First-principles data

DFT-HSE06 predicts that divanadium pentoxide [C2/m, no. 12] has a calculated direct band gap of 3.40 eV and a calculated band gap including spin-orbit coupling of 3.28 eV. Measurements on V2O5 (Pmmn) find a smallest direct gap of 2.3 eV (powder, diffuse reflectance). Measurements on V2O5 (orthorhombic, Pmmn) find a band gap of 2.24 eV (semiconducting state, below transition temperature).